formula & symmetry & case & functional & remark & calculated electronic band gap [eV] & experiment \\
\hline
tetragonal SrBaZr2O6 & #123 & - & HSE06@PBE & - & 5.11 & - \\
UAuGa & P63/mmc & - & HSE06 hybrid DFT & - & 0.00 & - \\
PbAs4Se7 & P-3m1 & - & r2SCAN0 & - & 1.42 & - \\
CaAgBi & P-6m2 & - & r2SCAN meta-GGA & - & 0.00 & - \\
monoclinic Mo3WO12 & #8 & +3% biaxial strain parallel to (001), zero out-of-plane strain & GW (G₀W₀@HSE06) & - & 4.07 & - \\
orthorhombic Ga4Al3N3As4 & #44 & - & r2SCAN meta-GGA & - & 0.33 & - \\
tetragonal Pt4Cu3 & #139 & - & DFT-LDA & - & 0.00 & - \\
cubic Xe & #229 & - & HSE06+D3 & - & 7.38 & Xe (Fm-3m): band gap = 9.3 eV (exciton series limit in absorption and reflection) \\
tetragonal Rb2TaBr2I4 & #139 & - & r2SCAN meta-GGA & doubtful: a missing or small moment may come from starting with too little spin, or none & 0.00 & - \\
K2AlF6 & P-3m1 & at 20 GPa & WC & - & 0.00 & - \\
monoclinic KRbCd2Ir2Cl12 & #5 & -1% [100] uniaxial strain & r2SCANh & - & 3.44 & - \\
FePd4Mn4 & C2/m & - & HSE06 hybrid DFT & not the ground state & 0.00 & - \\
orthorhombic Ti2WMoS8 & #25 & - & HSE06 hybrid DFT & - & 0.00 & - \\
LaSc2Si4 & Immm & -1.5% biaxial strain in the (001) plane & HSE06 hybrid DFT & - & 0.00 & - \\
tetragonal NaMgAsO4 & #82 & - & HSE06 hybrid DFT & - & 5.79 & - \\
trigonal W2VSnSe8 & #156 & same cell size and shape as W2VSnS8 & DFT-LDA & - & 0.00 & - \\